First-principles data

At the PET-OMat-S (machine-learned potential) level, RbNaZn₂As₂ (space group P-3m1) (remark: without LO-TO splitting) shows a highest phonon wavenumber at q = 0 (without LO–TO splitting) of 230 cm^-1.

According to PBEsol+DMFT, cobaltic fluoride (CoF₃) (space group R-3c) has a maximum PM-phase persistent d-shell moment of 3.809 μB and a largest instantaneous d-shell magnetic moment of 3.831 μB.

According to rev-vdW-DF2, ScPd₂Cu (space group I4/mmm) has a DOS near EF (about ±0.2 eV) of 0.320 states/eV per atom and an average vF of 6.459 10⁵ m/s.

At the r²SCAN level, TaNbW₂Mo₈ (space group P-1) (-1.2% biaxial strain in the (100) plane) (remark: without LO-TO splitting) shows a highest phonon wavenumber at q = 0 (without LO–TO splitting) of 283 cm^-1.

According to r²SCAN, YZrCu2Al2 (space group P-6m2) (on the lattice of YZrCu2Ga2) has an average nearest-neighbor distance of 2.614 Å and an average distance from the Al site to its 3 nearest neighbors of 2.447 Å.

At the r²SCAN level, ZrCu₂Sn (space group P6₃/mmc) shows a computed energy gap of 0.00 eV.

According to r²SCAN, Rb₂SnZn₂Te₄ (space group C2/m) (remark: doubtful) has a conduction-band effective mass of 0.38 m_0.

At the HSE06+D3 level, CNH6F (space group R3m) (+0.5% biaxial strain in the (0001) plane) (remark: doubtful: two programs disagree under rVV10) shows a unit-cell parameter c of 13.27 Å.

According to r²SCAN, dilithium peroxide (LiO) (space group P4₂/mnm) (at 10 GPa) has a cell volume per atom of 8.0 Å3/atom. As measured, LiO (P63/mmc) at ambient pressure has a volume of 8.37 Å³/atom (diffraction).

According to r2SCAN+D3(BJ), Ag₂UO₄ (space group I4/mmm) has a harmonic average of the effective mass of holes over crystal directions of 1.157 m_0.

At the GGA-PBEsol level, SrGa2P2 (space group R-3m) shows a formation energy from the elements of -0.68 eV atom⁻¹.

According to GGA-PBEsol, strontium metavanadate (SrV₂O₆) (space group C2/m) has a crystal density of 3.218 g/cm3, an average nearest-neighbor distance of 1.793 Å, a unit-cell parameter a of 11.18 Å, a lattice constant b of 3.681 Å, a unit-cell parameter c of 7.289 Å and a conventional unit cell angle β of 100.7 degrees.